DFT results

Task: estimate the PET-OMat-S (machine-learned potential) result for TbYZr2Ru4Cu4 (P3m1).
Answer: atomic volume 16.7 Å³/atom

Q: What does PET-OMat-S (machine-learned potential) give for half-Heusler ZrCoSb?
A: The atomic volume is 18.9 Å³/atom.

In experiments on SrC2 (I4/mmm), the volume is 19.09 Å³/atom (diffraction).
Q: What does GGA-PBEsol give for strontium dicarbide-I?
A: The atomic volume is 18.7 Å³/atom.

When YNbO4 (C2/c) is measured, the volume is 12.36 Å³/atom (diffraction).
Q: What does GGA-PBE give for YNbO4 (yttrium orthoniobate) (P2/c)?
A: The atomic volume is 12.5 Å³/atom.

Q: What does MACE-MPA-0 (machine-learned potential) give for MnBiSe2I (C2/m)?
A: The atomic volume is 28.5 Å³/atom.

Task: estimate the r2SCAN+D3(BJ) result for Td-tantalum iridium tetratelluride.
Answer: atomic volume 26.6 Å³/atom

Measurements on GaAsO4 (P3121) find a volume of 13.63 Å³/atom (293 K, diffraction).
Task: estimate the MACE-MPA-0 (machine-learned potential) result for α-quartz-type GaAsO4 (P3121).
Answer: atomic volume 15.1 Å³/atom

Task: estimate the PET-OMAD-S (machine-learned potential) result for CuAu-ordered In0.5Ga0.5Sb.
Answer: atomic volume 31.5 Å³/atom

Q: What does MACE-MPA-0 (machine-learned potential) give for ordered Hf0.25Ti0.25Zr0.5SiO4 (C2)?
A: The atomic volume is 9.9 Å³/atom.

Q: What does GGA-PBE give for ordered Al0.5Ga0.5As (P3m1)?
A: The atomic volume is 23.6 Å³/atom.

Task: estimate the MACE-MPA-0 (machine-learned potential) result for CsPbIBr2 (cesium lead iodide dibromide) (P4/mmm).
Answer: atomic volume 46.4 Å³/atom

Q: What does MACE-MPA-0 (machine-learned potential) give for ordered Al0.4Ga0.6As0.6Sb0.4 (R3m)?
A: The atomic volume is 26.0 Å³/atom.

Task: estimate the rigid-ion Morse (force field) result for ZnSnO3 (C2/m).
Answer: atomic volume 12.1 Å³/atom

Task: estimate the LAK result for ordered Ba0.5Sr0.5TiO3 (Fm-3m).
Answer: atomic volume 12.8 Å³/atom

Task: estimate the r²SCAN result for Ti3MoN2 (titanium molybdenum nitride) (Imm2).
Answer: atomic volume 12.5 Å³/atom

Task: estimate the Stillinger-Weber (force field) result for CdZnS2 (P63mc).
Answer: atomic volume 22.2 Å³/atom

Q: What does PET-OMat-S (machine-learned potential) give for CuNiZn2Al8 intermetallic (P422)?
A: The atomic volume is 15.3 Å³/atom.

Task: estimate the PBE+D4 result for Zn2SeTe (P-4m2).
Answer: atomic volume 25.7 Å³/atom

Task: estimate the GGA-PBEsol result for Pt2AuGa3 (C2).
Answer: atomic volume 17.3 Å³/atom

Q: What does Tersoff (force field) give for ordered Si0.5Ge0.5 (P21)?
A: The atomic volume is 19.8 Å³/atom.

Task: estimate the PET-MAD-S 1.6 (machine-learned potential) result for Y2ScGaAlN5 (Cm).
Answer: atomic volume 11.9 Å³/atom

As measured, PdSi (Pnma) has a volume of 14.65 Å³/atom (diffraction).
Task: estimate the PET-MAD-S 1.6 (machine-learned potential) result for MnP-type palladium monosilicide (Pnma).
Answer: atomic volume 14.7 Å³/atom

Q: What does GGA-PBE give for ordered Cs0.6K0.4Cl (P4/mmm)?
A: The atomic volume is 33.5 Å³/atom.

Task: estimate the GGA-PBEsol result for Sn2Si5C (P-42m).
Answer: atomic volume 20.0 Å³/atom

Task: estimate the MACE-MPA-0+D3(BJ) (machine-learned potential) result for YScIn2N4 (C2/m).
Answer: atomic volume 12.7 Å³/atom

Task: estimate the GGA-PBE result for WIr3O8 (tungsten iridium oxide) (P2/m).
Answer: atomic volume 11.2 Å³/atom

In experiments on Ta2O5 (Pmmm), the volume is 12.73 Å³/atom (diffraction).
Q: What does PET-OMAD-S (machine-learned potential) give for B-tantalum(V) oxide?
A: The atomic volume is 12.0 Å³/atom.

Task: estimate the GGA-PBEsol result for LiAlC (F-43m) (remark: doubtful).
Answer: atomic volume 9.8 Å³/atom

Q: What does GGA-PBE give for Zn2Zr4NiPdIn2 (Amm2)?
A: The atomic volume is 19.0 Å³/atom.

Task: estimate the GGA-PBE result for cubic aluminium phosphide.
Answer: atomic volume 20.9 Å³/atom

Task: estimate the PET-OMat-S+D3(BJ) (machine-learned potential) result for ordered WS1.5Se0.5 (Cm).
Answer: atomic volume 18.2 Å³/atom

Task: estimate the PET-OMat-S (machine-learned potential) result for HfZr2Ni3Al3 intermetallic (Amm2).
Answer: atomic volume 15.9 Å³/atom